crystal & symmetry & case & experiment & functional & result \\
\hline
monoclinic TeSe2 & C2, #5 & - & - & r²SCAN+D4 & mass per unit volume 5.39 g/cc \\
tetragonal SrSiP2 & I-42d, #122 & - & - & r2SCAN meta-GGA & volume per atom 23 A^3/atom \\
rhombohedral Zr2BrCl & R3m, #160 & temperature: 300, doping: 20 & - & r2SCAN meta-GGA & theoretical Eg with SOC (negative values indicate band overlap) -0.08 eV \\
AgHg2Te2I & Imm2 & - & - & r²SCAN+rVV10 & heat of formation -0.2 eV per atom \\
tetragonal FeSi2 & - & - & density 4.75 g/cm³ (tetragonal) & r2SCAN meta-GGA & mass per unit volume 5.06 g/cc; formation energy with respect to competing phases 71 meV atom⁻¹; crystal binding energy relative to isolated atoms 4.88 eV per atom; density of states at the Fermi energy 0.30 per eV per atom \\
monoclinic Bi2ZnPdO6 & P21/c, #14 & - & - & r2SCAN meta-GGA & formation energy with respect to competing phases 35 meV atom⁻¹ \\
K2Pb2O3 & I213 & - & - & DD-r²SCANH with spin-orbit coupling & offset of the lowest direct gap above the band gap computed with DD-r²SCANH 0.02 eV \\
hexagonal CaZnSi & P-6m2, #187 & - & - & r2SCAN meta-GGA & total magnetic moment per atom 0.0 μ_B/atom \\
rhombohedral Dy4Ge3S12 & R3c, #161 & temperature: 300 & - & Boltzmann equation in PET-OMat, on a structure that the potential relaxed and DFT didn't & off-diagonal share of the lattice thermal conductivity at 300 K in an MLIP-based BTE calculation 55 %; four-phonon scattering fraction for heat-carrying phonons at 300 K (BTE, MLIP) 14 %; Λ50 at 300 K (phonon BTE, MLIP) 2.3 nm \\
rhombohedral Na5LiBi2 & R-3m, #166 & temperature: 300 & - & self-consistent phonons (a learned potential corrected by PBEsol, on DFT's structure as the potential relaxed it when warm) & minimum static SCPH frequency in the superlattice at 300 K with a PBEsol-corrected potential -14 cm⁻¹; static frequency ω of the lowest-lying unit-cell-doubling phonon at T = 300 K by SCPH on a PBEsol-corrected potential 6 cm⁻¹; lowest optical phonon frequency at Γ in the static limit at 300 K from SCPH with a PBEsol-corrected interatomic potential 34 cm⁻¹; anharmonicity metric σA (SCPH, T = 300 K, relaxed with an MLFF corrected to the PBEsol level) 0.51; average atomic volume at 300 K calculated within SCPH on a PBEsol-corrected potential 27.56 A^3/atom \\
tetragonal UHfC2 & P4/mmm, #123 & - & - & r2SCAN meta-GGA & volume per atom 14 A^3/atom \\
orthorhombic Li2BeH4 & Pmn21, #31 & spin-unpolarized & - & r2SCAN meta-GGA & mass per unit volume 0.68 g/cc; crystal binding energy relative to isolated atoms 2.67 eV per atom \\
Bi2O2Se & I4/mmm & - & static permittivity 500 (single crystal, in the basal plane, infrared reflectivity fit) & r²SCAN+rVV10 & total (electronic + ionic) dielectric constant 237 \\
orthorhombic Cd3SnSe5 & C222, #21 & - & - & r²SCAN+rVV10 & largest principal effective mass of holes 1.07 m_e; separation ΔE between the top valence band and the next lower band at the hole band edge 0.01 eV; minimum CB to CB+1 separation ΔE_min around the CBM 0.99 eV; smallest energy separation to the next band among states near the valence band maximum 0.00 eV; abs(Ec↑ − Ec↓) 0.00 eV; energy separation between the VBM and the opposite-spin valence band edge 0.00 eV \\
GeI2 & R-3m & - & - & r²SCAN+D4, averaged at 300 K & average hole effective mass 1.20 m_e \\
Mg2Ni3Si & R-3m & - & - & phonons alone in r²SCAN, at 300 K & electron mean free path λ at 300 K (r2SCAN) 14.2 nm \\